Computed values

With r2SCAN meta-GGA, we obtain for Pb3(AsO4)2 (R-3m) a V/N of 14.5 Å³ per atom. In the lab, Pb3(AsO4)2 (P21/c) shows a volume of 15.04 Å³/atom (diffraction). Calculations on intermetallic OsRh2Ir2 (I4/mmm) with r2SCAN meta-GGA yield a heat of formation of -0.01 eV/atom. Calculations on PbFCl-type europium(III) oxychloride (P4/nmm) with r2SCAN meta-GGA yield a crystal elongation from the Wulff construction of 1, a Wulff shape flatness of 4.26, a relative area of the most exposed facet family in the Wulff construction of 67 %, a weighted surface energy of the Wulff shape of 0.38 J/m², a formation energy of a 5 nm nanoparticle of -2.817 eV/atom and a particle sphericity from the Wulff construction of 0.66. Calculations on Ge3SiO8 (C2/m) (start: r²SCAN) with GW (G0W0@r2SCAN) yield a computed band gap of 5.31 eV. Calculations on the rubidium lutetium selenide RbLuSe2 (P63/mmc) with HSE06 hybrid DFT yield a computed lowest direct bandgap of 3.61 eV. Calculations on intermetallic La4Rh7Tl6 (Im-3m) with r2SCAN meta-GGA yield a V/N of 21.8 Å³ per atom. With r2SCAN+rVV10, we obtain for CuAlGeTe4 (I-4) a V/N of 29.5 Å³ per atom. Calculations on a fourfold-coordinated vacancy in polar HfO2 at Δμ(O) = −1.5 eV with r2SCAN (Freysoldt) yield a defect relaxation energy for the first captured electron of 1.16 eV, an effective correlation energy U_eff of 0.278 eV and an E_b of 0.000 eV. With GGA-PBEsol, we obtain for hexagonal (2H) Al3GaN4 of thickness 10 µm and dopant concentration 2.9·10¹⁶ cm⁻³ an energy relative to the constituent binaries of 4.5 meV atom⁻¹. With PBEsol, we obtain for Cu: the Cu(111) surface with 2 Cu and 1 Si added, structure da077e a total energy change from the initial state of -0.14 eV. Calculations on intermetallic CoNiGa3 (P3m1) with r2SCAN meta-GGA yield a volumetric mass density of 8.06 g/cm^3, a cohesion energy of 3.88 eV/atom and a N(E_F) of 0.49 per eV per atom. Calculations on the TaC-gated stack (high-k: 2.6 nm HfO2, IL: 0.4 nm SiO2) with 2 N in the O plane with r2SCAN yield a threshold voltage of 0.00467 V, a log₁₀ J_g of -4.36 A/cm² and a metal gate EWF of 4.21 eV. With r2SCAN+rVV10, we obtain for intermetallic SrPtBe (P213) a V/N of 20.7 Å³ per atom. Calculations on ThTe3 (P21/m) with r2SCAN+rVV10 yield a heat of formation of -1.14 eV/atom. With band alignment (HSE06, as a correction to r2SCAN+rVV10), we obtain for the (110) surface plane of titania (TiO2) (I-42d) (against: Si) a HSE06 conduction band offset relative to silicon of 1.45 eV, a HSE06 valence band offset E_v(Si) − E_v(material) of 2.46 eV and a min(CBO, VBO) vs. Si (HSE06) of 1.45 eV. Calculations on LaAsTe (P21/m) (spin-restricted) with r2SCAN meta-GGA yield a volumetric mass density of 6.46 g/cm^3, a cohesion energy of 4.49 eV/atom and a N(E_F) of 0.155 per eV per atom. Calculations on Zr3Cu2As2Te2 (P-3m1) with GGA-PBEsol yield a V/N of 20.4 Å³ per atom. Calculations on Al2O3: α-Al2O3 with 1 O and 4 H added, in charge state +2, structure 9035f6 with PBEsol yield a total energy change from the initial state of -2.10 eV. Calculations on MoSe2, doped with 10^20.7 cm⁻³ Nb, grown at 800 °C with anion share 0.6 with r2SCAN (remark: an upper limit) yield a log₁₀(compensating charge density/cm⁻³) of 12. Calculations on magnesium hexafluoroantimonate (MgSb2F12) (R-3) with r2SCAN+rVV10 yield a volumetric mass density of 4.29 g/cm^3, an E_compound − E_competing phases of -64 meV atom⁻¹ and a cohesion energy of 3.99 eV/atom. Calculations on the lithium beryllium oxide Li2BeO2 (I-42d) with r2SCAN meta-GGA yield a shear modulus G of 82.3 GPa. Calculations on the lanthanum gold oxide LaAuO2 (R-3m) with r2SCAN meta-GGA yield a V/N of 19.4 Å³ per atom. Calculations on intermetallic Rh4Ir5Au (P4mm) with GGA-PBEsol yield a heat of formation of 0.01 eV/atom. Calculations on a solid solution of 47% CuGaSe2 in CuGaS2, grown at 950 °C at anion share 1 and copper share 1 and doped with 10^20.7 Zn atoms/cm³ plus 10^20.7 Ag atoms/cm³ with HSE (33% exact exchange) defect energies with mass action yield a log10 of the p-type carrier density in 1/cm³ of 19.83, a log₁₀ of the solute saturation concentration in cm⁻³ of 20.78 and a chemical-potential supersaturation of -0.00682 eV.